Simulation summary

Formula & Space group & Functional & Result & measured \\
\hline
CoRb$_{2}$F$_{6}$ & Fm$\bar{3}$m, #225 & r²SCAN+U & quadrupole coupling size (Co) 149 MHz; highest NQR line (Co) 31.9 MHz; field gradient Vzz (F) 17.8 ×10²¹ V/m²; field gradient's asymmetry (F) 0.15 & - \\
ZnC$_{6}$H$_{2}$O$_{4}$N$_{2}$·2H$_{2}$O & P$\bar{1}$, #2 & r²SCAN+rVV10 & quadrupole coupling size (N) 4.06 MHz; highest NQR line (N) 3.48 MHz & - \\
Au$_{6}$MgSc & C2/m, #12 & r²SCAN & quadrupole coupling size (Mg) 1.21 MHz; highest NQR line (Mg) 0.331 MHz & - \\
Bi$_{2}$InLa & P4/mmm, #123 & r²SCAN+rVV10 & quadrupole coupling size (In) 128 MHz; highest NQR line (In) 21.3 MHz; field gradient Vzz (Bi) 70.0 ×10²¹ V/m²; field gradient's asymmetry (Bi) 0.00; quadrupole coupling size (Bi) 714 MHz; highest NQR line (Bi) 119 MHz & - \\
NbCo3B2 & P6/mmm & r²SCAN & quadrupole coupling size (Co) 6.71 MHz; highest NQR line (Co) 1.44 MHz; field gradient Vzz (B) -0.70 ×10²¹ V/m²; field gradient's asymmetry (B) 0.00; quadrupole coupling size (B) 0.686 MHz; highest NQR line (B) 0.343 MHz & - \\
sodium gallate & R$\bar{3}$m, #166 & r²SCAN & quadrupole coupling size (Ga) 9.43 MHz; highest NQR line (Ga) 4.72 MHz; field gradient Vzz (O) -2.62 ×10²¹ V/m²; field gradient's asymmetry (O) 0.00; quadrupole coupling size (O) 1.62 MHz; highest NQR line (O) 0.487 MHz & NaGaO2 (Pna21): quadrupole coupling 5.84 MHz (for Ga, for ⁶⁹Ga, by solid-state NMR, on a powder) \\
CoNiMg$_{6}$O$_{8}$ & P4/mmm, #123 & r²SCAN+U & quadrupole coupling size (Co) 109 MHz; highest NQR line (Co) 23.0 MHz & - \\
Mg$_{2}$CuLaSe$_{4}$ & Cmcm, #63 & r²SCAN & quadrupole coupling size (Cu) 5.90 MHz; highest NQR line (Cu) 3.06 MHz; field gradient Vzz (Mg) 0.24 ×10²¹ V/m²; field gradient's asymmetry (Mg) 0.23; quadrupole coupling size (Mg) 1.17 MHz; highest NQR line (Mg) 0.348 MHz & - \\
HgCuCs$_{2}$Br$_{6}$ & I4/mmm, #139 & r²SCAN+U+rVV10 & quadrupole coupling size (Cu) 37.0 MHz; highest NQR line (Cu) 18.5 MHz & - \\
EuPd3Al2 & P6/mmm & r²SCAN & quadrupole coupling size (Pd) 98.1 MHz; highest NQR line (Pd) 29.4 MHz; field gradient Vzz (Al) -2.45 ×10²¹ V/m²; field gradient's asymmetry (Al) 0.00; quadrupole coupling size (Al) 8.70 MHz; highest NQR line (Al) 2.61 MHz & - \\
Sc2HfZn8 & C2/m & r²SCAN & quadrupole coupling size (Hf) 1427 MHz; highest NQR line (Hf) 297 MHz & - \\
HfNaCsBr$_{6}$ & P$\bar{3}$1c, #163 & r²SCAN+rVV10 & quadrupole coupling size (Na) 0.437 MHz; highest NQR line (Na) 0.219 MHz; field gradient Vzz (Hf) -1.57 ×10²¹ V/m²; field gradient's asymmetry (Hf) 0.00; quadrupole coupling size (Hf) 128 MHz; highest NQR line (Hf) 27.3 MHz & - \\